Calculated properties

Cd₄CsP₃ in R3̄m, (112̄0) surface, film 6.5 angstroms in thickness by PBE+D3(BJ) => CBM depth below vacuum 3.5 eV
ordered Hf₀.₇₅Zr₀.₂₅Se₂ in P3̄m1, neutral V(Hf) (site 2 of 2), 36-atom simulation cell by DFT (PBE) (remark: doubtful: the moment doesn't fit the electron count, so bands are partly filled on this k-mesh) => total spin magnetic moment of the cell 2.124 μB, maximum atom-resolved spin moment 0.363 μB
Ru, (0001) surface, film 12.9 angstroms in thickness by DFT (PBE) => D(E) averaged from about 0.2 eV below to about 0.2 eV above E_F 1.048 states/eV per atom
tetrataenite (FeNi), (101) surface, film 10.1 angstroms in thickness by DFT (PBE) => D(E) averaged from about 0.2 eV below to about 0.2 eV above E_F 0.869 states/eV per atom, DOS spin polarization near E_F -57.90 %, maximum atom-resolved spin moment 2.749 μB
Al₄Ga₂P₂Sb₃As in P1 by DFT (PBEsol) => GaAl₂PAs₂–GaAl₂PSb₂ mixing energy (Cm endmembers as reference) 5.794 meV/atom
BiInSb₄Se₆Te₃, two-dimensional crystal by hybrid DFT (HSE06) (remark: doubtful: it includes the strain energy of another functional's geometry) => mixing energy relative to isostructural Bi₂Sb₄Se₆Te₃ and In₂Sb₄Se₆Te₃ sheets 1.466 meV/atom
ordered MoS₁.₅Se₀.₅ in C2/m, two-dimensional crystal, 1L by PBE+D3(BJ) => energy of cleavage 0.5 J m-2
LiAlSi in P4/nmm, (001) surface, 19.9 Å film by rev-vdW-DF2 => D(E) averaged from about 0.2 eV below to about 0.2 eV above E_F 0.151 states/eV per atom
D019 SnMn₃, Al(Sn), 1 out of 6 by DFT (r2SCAN) => unit cell dimension a 5.722 Å, c-axis lattice parameter 4.581 Å, mean dopant–neighbour distance over the 12 closest atoms 2.796 Å, ΔV/V (per-atom volumes) -2.236 %
β-quartz-type BeF₂, (101̄1) surface, film 6.6 angstroms in thickness by DFT (r2SCAN) => valence band maximum below the vacuum level 9.8 eV
YGaAlN3 in Cm by DFT (PBE) => B_0 155 GPa
beta-Lu₂Si₂O₇ by hybrid DFT (HSE06) => calculated lowest direct bandgap 6.535 eV [lab value: optical gap = 7.15 eV (10 K, exciton peak in synchrotron VUV luminescence excitation)]
BiSbS₃ in Cm by r2SCAN+D3(BJ) => electron effective mass 0.29 m0
Nb₂TaN₃ in R32 by DFT (PBE) => volume per atom 11 Å³ per atom
Hf₃S₅Te in Cm, two-dimensional crystal, 1L by PBE+D3(BJ) (remark: doubtful) => D(E) averaged from about 0.2 eV below to about 0.2 eV above E_F 0.112 states/eV per atom
Sn₂TiS₆ in C2/m by r2SCAN+D3(BJ) => calculated bandgap energy 0.6 eV